PET-OMAD-S (machine-learned potential) run on VNbIn₂O₈ [P2, #3] finished: Debye temperature from elastic constants = 441.4 K
SCAN run on Ca2Cu [I4/mmm] finished: formation energy = 0.0 eV atom⁻¹
r²SCAN run on Sr₂KO₆I [R-3, #148] finished: a-axis lattice constant = 6.148 Å, c = 14.14 Å, crystallographic density D_x = 4.705 g/cm^3, average nearest-neighbor distance ⟨d_NN⟩ = 2.075 Å
PET-MAD-S 1.6+D3(BJ) (machine-learned potential) run on ordered ZnS₀.₅Se₀.₅ [P3m1, #156], under 2 GPa pressure finished: atomic volume = 20 Å³ per atom
PET-OMAD-S (machine-learned potential) run on TlPtHfLi [F-43m, #216] (remark: without LO-TO splitting) finished: highest Γ-point phonon frequency = 356 cm^-1
r²SCAN run on HfPtAuCu [I-4m2] finished: near-Fermi-level density of states (DOS, window half-width ≈ 0.2 eV) = 0.475 states/eV per atom, Fermi velocity averaged over the Fermi surface = 2.738 10⁵ m/s, ħω_p (directional average) = 2.872 eV, intraband plasma frequency ω_p (E ∥ ab) = 3.265 eV, c-axis Drude plasma frequency = 1.848 eV, ρ_0λ averaged over transport directions = 24.61 10⁻¹⁶ Ω m²
AM05 run on ZnPd₄La [Cmmm, #65], biaxial ε_∥ = -1.5%, (100) plane finished: computed band gap E_g = 0.0 eV
r2SCAN+SOC run on CuCd₄ [I4/mmm, #139] finished: computed band gap E_g = 0.0 eV
GGA-PBEsol run on BiCe₂O₂ [I4/mmm, #139] finished: atomic volume = 20 Å³ per atom [experimental value: volume = 22.35 Å³/atom (diffraction)]
r²SCAN run on InAu2ZnGa [P3m1] finished: atomic volume = 20 Å³ per atom
optPBE-vdW run on AlGa₃P₂Sb₂ [P3m1, #156], +2% [11-20] uniaxial strain, lateral dimensions fixed finished: near-Fermi-level density of states (DOS, window half-width ≈ 0.2 eV) = 0.060 states/eV per atom, strain energy = 2.894 meV/atom, uniaxial stress (tension positive) = 1.849 GPa
HSE run on orthorhombic ZnSiN2 [Pna21], +0.5% biaxial strain in the (001) plane finished: computed min. direct gap = 5.168 eV